{"compound": "orthorhombic SrPbO3", "method": "HSE06", "theoretical band gap [eV]": 1.52, "experiment": "band gap = 1.76 eV (optical)"}